According to LDA, KH3Cu2P2O8F2 (C2/m, monoclinic) has a maximum atom-resolved spin moment of 0.007 Bohr magnetons.
At the MS1 level, Sr2GdRuO6 (P21/c) (remark: not the ground state) shows a maximum atom-resolved spin moment of 6.824 Bohr magnetons.
At the HSE06 level, CsK2OsO4 (I-4m2, tetragonal) shows a maximum atom-resolved spin moment of 0.618 Bohr magnetons.
According to r2SCAN, the (11-20) surface plane of KMnSbI6 (P312, trigonal) (slab thickness = 3.8 Å) (remark: doubtful: the result may have an error that comes from the set-up or the analysis) has a maximum atom-resolved spin moment of 4.505 Bohr magnetons.
At the RS-DDH level, substitutional Cd on the Au site in Rb4Au2SbBi (Amm2, orthorhombic) (site fraction 1/8) shows a maximum atom-resolved spin moment of 0.039 Bohr magnetons.
According to PBEsol, the (1 0 0) surface plane of AgCo2NiF8 (Cmmm, orthorhombic) (slab thickness = 9.9 Å) (remark: not the ground state) has a maximum atom-resolved spin moment of 2.795 Bohr magnetons.
At the r2SCAN+D4 level, Bi12S23I (Cm) shows a maximum atom-resolved spin moment of 0.377 Bohr magnetons.
According to PBEsol, RbCuMnS2 (I-4m2, tetragonal) has a maximum atom-resolved spin moment of 4.047 Bohr magnetons.
According to rVV10, a sheet of CrSCl (Pmmn) (1 layer) has a maximum atom-resolved spin moment of 2.812 Bohr magnetons.
According to MS0, ZnVF5 (C2/c) has a maximum atom-resolved spin moment of 1.872 Bohr magnetons.
According to HSE06, BaLaFeO4 (I4mm, tetragonal) has a maximum atom-resolved spin moment of 4.087 Bohr magnetons.
According to PBEsol, Cr2Si2O7 (C2/m, monoclinic) (remark: not the ground state) has a maximum atom-resolved spin moment of 2.551 Bohr magnetons.
According to LDA (VWN), the (101) surface of MnAu4Ag (P4/mmm) (9.4 Å film) (remark: not the ground state) has a maximum atom-resolved spin moment of 3.986 Bohr magnetons.
At the GAM level, FrMnSb (P4/nmm, tetragonal) shows a maximum atom-resolved spin moment of 4.206 Bohr magnetons.
At the HSE06 level, Ba2LaRuO6 (Fm-3m, cubic) (remark: not the ground state) shows a maximum atom-resolved spin moment of 1.899 Bohr magnetons. Measurements on Ba2LaRuO6 (P-1) find an ordered moment of 1.96 μB (powder, for Ru, neutron diffraction).
At the HSE06 level, Re substituting for Lu in M-type LuTaO4 (C2/c) (1 in 4) (remark: doubtful) shows a maximum atom-resolved spin moment of 1.222 Bohr magnetons.
According to PBEsol+U, americium(II) iodide (AmI2) (P21/c, monoclinic) has a maximum atom-resolved spin moment of 6.694 Bohr magnetons.
According to HSE06, substitutional Nb on the Si site (site 2 of 4) in silica (SiO2) (P1, triclinic) (dopant: Nb, 5%) (remark: doubtful: differences from other cells or methods may come from unequal k-meshes, smearings or other settings) has a maximum atom-resolved spin moment of 0.469 Bohr magnetons.
At the TM level, V5S8 (C2/m) (remark: doubtful: the moment doesn't fit the electron count, so bands are partly filled on this k-mesh) shows a maximum atom-resolved spin moment of 1.715 Bohr magnetons. In experiments on V5S8 (C2/m), the ordered moment is 1.5 μB (for V, neutron diffraction).
At the r2SCAN level, LaMn2BSi2 (P4/mmm, tetragonal) shows a maximum atom-resolved spin moment of 1.091 Bohr magnetons.
According to LDA+U, K2PuCl6 (C2/m, monoclinic) has a maximum atom-resolved spin moment of 4.335 Bohr magnetons.
At the HSE12s level, the (10-10) surface of FrMnBr3 (P63/mmc) (6.6 Å film) (remark: not the ground state) shows a maximum atom-resolved spin moment of 4.702 Bohr magnetons.
At the LDA+U level, TiVO4 (Imm2, orthorhombic) shows a maximum atom-resolved spin moment of 0.833 Bohr magnetons.
At the r2SCAN level, a thin (001)-oriented layer of cerium sesquisulfide (Ce2S3) (with a thickness of about 8 Å) shows a maximum atom-resolved spin moment of 0.970 Bohr magnetons.